At the optB86b-vdW level, 3R-WSe2 shows a cell volume per atom of 20.7 Å^3/atom. As measured, WSe2 (P63/mmc) has a volume of 20.15 Å³/atom (diffraction).
At the DFT-r2SCAN level, KLiSO4 (space group #173) shows a cell volume per atom of 14.1 Å^3/atom. Experimentally, it has a volume of 14.12 Å³/atom (diffraction).
At the DFT-r2SCAN level, CuRuTa2S4 (space group #2) shows a cell volume per atom of 18.2 Å^3/atom.
According to DFT-r2SCAN, Pd3Sb2Se2 (space group #164) has a cell volume per atom of 20.7 Å^3/atom.
According to DFT-PBEsol, BaRh2 (space group #141) has a cell volume per atom of 23.4 Å^3/atom.
According to HSE06+D3, Tl2AlSe2Br (space group #67) has a cell volume per atom of 30.1 Å^3/atom.
At the r²SCAN+rVV10 level, CsHf3ZrN5 (space group #186) shows a cell volume per atom of 13.7 Å^3/atom.
According to DFT-r2SCAN, La3Hf5Be12 (space group R-3m) has a cell volume per atom of 16.5 Å^3/atom.
At the r²SCAN+rVV10 level, LiIr3 (space group #164) shows a cell volume per atom of 13.8 Å^3/atom. Experiment gives LiIr3 (Imm2) a volume of 13.57 Å³/atom (diffraction).
According to r²SCAN+rVV10, BaTh4Pt5 (space group #63) has a cell volume per atom of 25.2 Å^3/atom.
According to DFT-r2SCAN, Sc3PbO (space group #221) has a cell volume per atom of 17.8 Å^3/atom.
According to r²SCAN+rVV10, WSiAs (space group C2/m) has a cell volume per atom of 16.1 Å^3/atom.
At the r²SCAN+rVV10 level, CrGa4 (space group #229) shows a cell volume per atom of 17.4 Å^3/atom.
At the r²SCAN+rVV10 level, CePdP (space group #194) shows a cell volume per atom of 20.2 Å^3/atom.
According to r²SCAN+rVV10, PbCu2SiS4 (space group #152) has a cell volume per atom of 19.7 Å^3/atom.
At the DFT-r2SCAN level, V2Si2O9 (space group #164) shows a cell volume per atom of 16.4 Å^3/atom.